Simulation summary

| Formula | Symmetry | System | Theory | Cell volume per atom [Å^3/atom] | experiment |
|---|---|---|---|---|---|
| Ni8Sn | I4/mmm | -1.5% biaxial strain in the (001) plane | SevenNet-l3i5 (machine-learned potential) | 11.6 | - |
| VCr3B2 | Fmm2 | +1.6% uniaxial strain along [001] | vdW-DF3-opt2 | 9.6 | - |
| Ba2HfSe4 | I4/mmm | - | mBEEF | 31.3 | - |
| Lu3InC6N12 | R3 | - | HSE06 | 15.1 | - |
| Sc2VAlN | P4/mmm | - | MS2 | 15.6 | - |
| V | Pm-3n | - | PBEsol | 13.2 | V (Im-3m): volume 13.89 Å³/atom (diffraction) |
| Ba2Mg2Se3S | Pmm2 | - | HSE06 | 27.8 | - |
| tetragonal Rh2CoSb | - | - | HISS | 14.6 | - |
| Ba2Bi2O5 | P4/mmm | - | SCAN+rVV10 | 17.8 | - |
| LuMoO4Br | P-1 | - | PET-MAD-S 1.6 (machine-learned potential) | 17.2 | - |
| BaSr2Zn3O6 | C2 | under 3 GPa | r2SCAN | 15.2 | - |
| GeSi7C2 | R3m | -3% biaxial strain in the (0001) plane | PBEsol | 15.5 | - |
| CuGePO | R3m | - | SevenNet-0 (machine-learned potential) | 15.5 | - |
| Cs5AgCl4 | I4/mmm | - | PBEsol+D3(BJ) | 40.1 | - |
| Mg2STe | I-42d | - | HSE06 | 27.6 | - |
| FeAs2O | Pmc21 | -1.2% uniaxial strain parallel to [100] | r2SCAN+D3(BJ) | 18.9 | - |
| YSH | P-6m2 | -0.8% biaxial strain in the (11-20) plane | PET-OMat-S (machine-learned potential) | 15.0 | - |
| AuAgAl2 | P4/mmm | - | PET-OMat-S (machine-learned potential) | 17.0 | - |
| BaIrF6 | R-3m | +0.75% biaxial strain in the (11-20) plane | PBEsol | 14.6 | unstrained BaIrF6 (R-3): volume 14.38 Å³/atom (293 K, diffraction) |
| MgZn2Hg2Te5 | Imm2 | - | PBEsol | 31.5 | - |
| Ba2IrCu | R3m | - | HSE06 | 35.7 | - |
| TaAu | P4/nmm | +1.2% uniaxial strain parallel to [100] | PET-OMAD-S (machine-learned potential) | 17.2 | - |
| La2NBi | P4/nmm | - | MACE-MPA-0 (machine-learned potential) | 27.7 | - |
| SnSc4S7 | P-3m1 | - | vdW-DF2 | 23.7 | - |
| LiLa2AuO2Se2 | P-4m2 | - | r2SCAN | 19.4 | - |
| double perovskite Sr2AlTaO6 | Fm-3m | at 2 GPa | r2SCAN | 11.7 | - |
| Zr2GaN | R3m | - | vdW-DF2 | 17.4 | - |
| MgGeP2 | I-42d | - | GAM | 22.2 | - |
| Rh2Co3Ni | C2/m | -1% uniaxial strain parallel to [001] | HSE12s | 13.5 | - |
| Ba4Pt | P2/m | - | r2SCAN | 54.9 | - |
| NaCuHgSnSSe3 | P1 | - | SevenNet-0 (machine-learned potential) | 27.5 | - |
| Sr3GeO5 | P-43m | at 15 GPa | r2SCAN | 14.7 | - |